DFT results

- tetragonal BaO (P4/nmm, #129): PBE+D3(BJ) (remark: doubtful) hole mass (harmonic mean over directions) 1.608 m_e
- monoclinic SiGeP2O (P21, #4), ε_biax = +1.5% in the (010) plane, all other strains zero: LAK hole mass (harmonic mean over directions) 0.913 m_e
- monoclinic SnHfSi2O8 (Cm, #8): mBJ hole mass (harmonic mean over directions) 2.761 m_e
- orthorhombic BaPbTi2O6 (Amm2, #38), +1.5% (001) biaxial strain: SCAN (remark: doubtful) hole mass (harmonic mean over directions) 1.429 m_e
- YSc2AlN4 (Cm), -0.75% biaxial strain in the (100) plane: r2SCAN hole mass (harmonic mean over directions) 0.566 m_e, energy relative to the unstrained cell 1.953 meV/atom, mean in-plane stress, positive in tension -3.343 GPa
- cubic MnCr2O4 (F-43m, #216): PBEsol (remark: doubtful) hole mass (harmonic mean over directions) 2.804 m_e
- antifluorite K2Se (Fm-3m): r2SCAN (remark: doubtful) hole mass (harmonic mean over directions) 3.151 m_e
- cubic CsPbBr3 (Pm-3m, #221), uniaxial strain ε = -1.2% along [110]: rSCAN hole mass (harmonic mean over directions) 0.194 m_e [measured: unstrained CsPbBr3 (Pnma): hole mass = 0.24 m_e (single crystal, angle-resolved photoelectron spectroscopy)]